First-principles data

Within DFT-PBE, antiperovskite Nd₃TlN (remark: 4f moments left out) is found to have a net magnetic moment μ of 0.0 μB per atom.
Within r²SCAN+rVV10, IrTe₂Cl (P2₁/c) is found to have a mean atomic volume of 25 A^3/atom.
Within DFT-PBE, La₅Sb₃ (P6₃/mcm) is found to have an E_f of -1.0 eV/atom. Experimentally, La5Sb3 (P63/mcm) has a formation enthalpy of -853.7 kJ/mol, or -1.106 eV/atom (300 K, direct-reaction isoperibol calorimetry).
Ti₃NbH₆ (R3̄m) was studied in DFT-PBE, where its largest local moment equals 0.08 Bohr magnetons, its magnetization equals 0.07 T, its absolute DOS spin polarization at E_F equals 13 % and its energy advantage of parallel spin alignment over the best alternative arrangement equals 0.0 meV per magnetic atom.
Within DFT (r2SCAN), In₆ReO₁₂ (R3̄) is found to have a net magnetic moment μ of 0.0 μB per atom.
Within r²SCAN with spin-orbit coupling, LaMg₃As₃ (R3m) is found to have a r2SCAN spin splitting at the valence band maximum of 10 meV, a r2SCAN-calculated Rashba SOC parameter α of the VB edge of 0.17 eV Å, a proportion of spin along one axis at the top of the valence band (r2SCAN meta-GGA) of 50 %, an overall uniaxial spin fraction at the valence band maximum in r²SCAN of 50 % and a r2SCAN spin splitting at the conduction band minimum of 0.000 meV.
Pr₄CoIr₃O₁₄ (R3̄m) (spin-restricted) was studied in r²SCAN+U, where its G-modulus equals 80.5 GPa and its modulus of elasticity equals 213 GPa.
Ba₃Pt₃F₁₆ (P1̄) was studied in DFT (r2SCAN), where its crystallographic density D_x equals 6.49 g/cm³, its decomposition energy ΔE_d (compound minus competing phases) equals 33 meV per atom and its atomisation energy per atom equals 4.38 eV/atom.
Within r²SCAN+rVV10, GdH₂Br (R3̄m) is found to have an E_f of -1.2 eV/atom.
Tl₄BaSnTe₄ (P2/m) was studied in r²SCAN+rVV10, where its bulk modulus K equals 27 GPa.
Within r²SCAN+D3, GaAlSb₂Se₆ (Pmn2₁) is found to have a net magnetic moment μ of 0.0 μB per atom.
Within DFT (r2SCAN), HfMnIr₂ (Fm3̄m) is found to have a net magnetic moment μ of 1.2 μB per atom.
PSO₂F₅ (P1) was studied in r²SCAN+D4, where its net magnetic moment μ equals 0.0 μB per atom.
Within hybrid DFT (HSE06), PbTa₂O₆ (P4/mmm) is found to have a calculated lowest direct bandgap of 2.90 eV.
TmCuW₂O₈ (P1̄) was studied in hybrid DFT (HSE06) (remark: 4f levels left out), where its calculated VBM–CBM gap equals 2.5 eV.
Within DFT (r2SCAN), ReCoIr₆ (P4/nmm) is found to have a net magnetic moment μ of 0.0 μB per atom.